DFT results

* Zn8S7Se [P3m1]: DFT-LDA lattice parameter a 3.765 Å, unit-cell edge length c 24.64 Å, ρ_calc 4.537 g/cm³, average distance from each atom to its closest neighbor 2.298 Å, minimum first-shell distance around Se 2.363 Å, distance from selenium to the furthest atom in its first coordination sphere 2.405 Å
* Ag5CuSn2 [Pm], +1.5% [100] uniaxial strain: GGA-PBE lattice parameter a 5.227 Å, lattice parameter b 4.788 Å, unit-cell edge length c 5.992 Å, ρ_calc 9.304 g/cm³, average distance from each atom to its closest neighbor 2.917 Å, minimum first-shell distance around Sn 2.903 Å
* simple cubic elemental antimony: r2SCAN meta-GGA lattice parameter a 3.087 Å, ρ_calc 6.873 g/cm³, average distance from each atom to its closest neighbor 3.087 Å, smallest separation between any antimony atom and another atom 3.087 Å [measured: a = 3.16 Å (diffraction); Sb (R-3m): density 6.62 g/cm³ (as-cast)]
* cobalt metal [Fd-3m]: GGA-PBE lattice parameter a 6.503 Å, ρ_calc 8.542 g/cm³, average distance from each atom to its closest neighbor 2.431 Å [measured: Co (α, hcp, P63/mmc): density 8.9 g/cm³ (293 K)]
* AgCl6Cs2Y [Fm-3m]: GGA-PBEsol lattice parameter a 10.57 Å, ρ_calc 3.802 g/cm³, average distance from each atom to its closest neighbor 2.839 Å, minimum first-shell distance around Cl 2.606 Å, distance from chlorine to the furthest atom in its first coordination sphere 2.678 Å [measured: a = 10.698 Å (cubic elpasolite (K2NaAlF6 type))]
* zinc monosulfide [P6_3mc], +0.8% equibiaxial strain in (0001): GGA-PBEsol lattice parameter a 3.816 Å, unit-cell edge length c 43.08 Å, ρ_calc 4.169 g/cm³, average distance from each atom to its closest neighbor 2.322 Å, minimum first-shell distance around S 2.321 Å, distance from sulfur to the furthest atom in its first coordination sphere 2.331 Å [measured: unstrained ZnS (phase not stated): density 4.1 g/cm³ (Ag-activated, small amount)]
* AlGa2N3 [Imm2], +1% equibiaxial strain in (001): GGA-PBEsol lattice parameter a 3.185 Å, lattice parameter b 9.553 Å, unit-cell edge length c 4.403 Å, ρ_calc 5.167 g/cm³, average distance from each atom to its closest neighbor 1.915 Å, minimum first-shell distance around Ga 1.952 Å
* Ba3P2SZn [P4/mmm]: GGA-PBE lattice parameter a 4.649 Å, unit-cell edge length c 10.90 Å, ρ_calc 4.026 g/cm³, average distance from each atom to its closest neighbor 2.743 Å
* B4Fe3Mn [Pm]: GGA-PBE lattice parameter a 4.032 Å, lattice parameter b 2.956 Å, unit-cell edge length c 5.410 Å, ρ_calc 6.844 g/cm³, average distance from each atom to its closest neighbor 1.968 Å, conventional unit cell angle β 90.07 deg
* MoO6W [P4/mmm]: GGA-PBE lattice parameter a 3.821 Å, unit-cell edge length c 7.642 Å, ρ_calc 5.593 g/cm³, average distance from each atom to its closest neighbor 1.909 Å
* mercury(II) telluride [P3_221], -0.75% [1-100] uniaxial strain: GGA-PBEsol lattice parameter a 4.489 Å, unit-cell edge length c 10.19 Å, ρ_calc 9.148 g/cm³, average distance from each atom to its closest neighbor 2.746 Å, minimum first-shell distance around Hg 2.746 Å, distance from mercury to the furthest atom in its first coordination sphere 3.105 Å [measured: unstrained HgTe (F-43m): density 8.17 g/cm³]
* Ba2NbO6Sc [P4/mmm], +1% [110] uniaxial strain: r2SCAN meta-GGA lattice parameter a 4.131 Å, unit-cell edge length c 8.286 Å, ρ_calc 5.971 g/cm³, average distance from each atom to its closest neighbor 2.177 Å, minimum first-shell distance around Nb 1.936 Å, distance from niobium to the furthest atom in its first coordination sphere 2.066 Å
* HgPb2Sn [Cm], under an applied pressure of 1.5 GPa: GGA-PBEsol lattice parameter a 6.002 Å, lattice parameter b 3.372 Å, unit-cell edge length c 10.69 Å, ρ_calc 11.40 g/cm³, average distance from each atom to its closest neighbor 3.164 Å, minimum first-shell distance around Pb 3.173 Å
* Al5GaP6 [P3m1]: GGA-PBEsol lattice parameter a 3.866 Å, unit-cell edge length c 18.93 Å, ρ_calc 2.647 g/cm³, average distance from each atom to its closest neighbor 2.366 Å
* FeO4SiTl [P2_13]: PBE+U lattice parameter a 7.984 Å
* tetragonal La-4310, -1.6% equibiaxial strain in (001): GGA-PBEsol lattice parameter a 3.734 Å, unit-cell edge length c 27.90 Å, ρ_calc 7.613 g/cm³, average distance from each atom to its closest neighbor 2.060 Å, minimum first-shell distance around La 2.401 Å, distance from lanthanum to the furthest atom in its first coordination sphere 2.737 Å [measured: unstrained La4Ni3O10 (Fmmm): density 7.16 g/cm³ (powder, 298 K, from literature cell parameters, X-ray density); unstrained La4Ni3O10 (I4/mmm): a = 3.843, c = 27.942 Å (single crystal, 301.15 K, single-crystal X-ray diffraction)]